Simulation summary

formula; space group; system; experimental value; method; computed band gap [eV]
CuInSe2; R-3m; +3% biaxial strain in the (0001) plane; unstrained CuInSe2 (I-42d): band gap 1.0 eV; mBEEF; 0.00
Mg2VSb3; Cmcm, No. 63; -; -; PBEsol+DMFT; 0.00
tantalum(V) oxide; C2/m, No. 12; under biaxial strain of -2.25% in the (010) plane, other dimensions fixed; Ta2O5 (phase not stated): band gap 4.0 eV (n-type); WC; 3.19
Pb7SSe5Te; R3m, No. 160; +3% [0001] uniaxial strain; -; HSE06; 0.62
Y2GaAl4Si; Amm2, No. 38; -; -; r2SCAN; 0.00
trizinc divanadate; R-3m, No. 166; under biaxial strain of +2% in the (0001) plane, other dimensions fixed; unstrained Zn3V2O8 (Cmce): band gap 2.96 eV (powder, UV-vis absorption edge with integrating sphere); HSE06; 4.55
NaCl-type tin(II) selenide; -; +0.75% biaxial strain parallel to (111); SnSe (Pnma): band gap 0.92 eV (single crystal, grown by chemical vapour transport); WC; 0.00
Sr2InBi5; Cmmm, No. 65; [100]–[010] shear strain: +2.25%; -; HSE06; 0.00
Mg2Cd5Te7; R3m; -; -; HSE06; 1.86
NiWSb2; P63/mmc, No. 194; -; -; r2SCAN; 0.00
Ti3NbAl8; Cm, No. 8; -; -; rev-vdW-DF2; 0.00
Sc2FeAl4Ge2; I4/mmm, No. 139; -; -; LDA; 0.00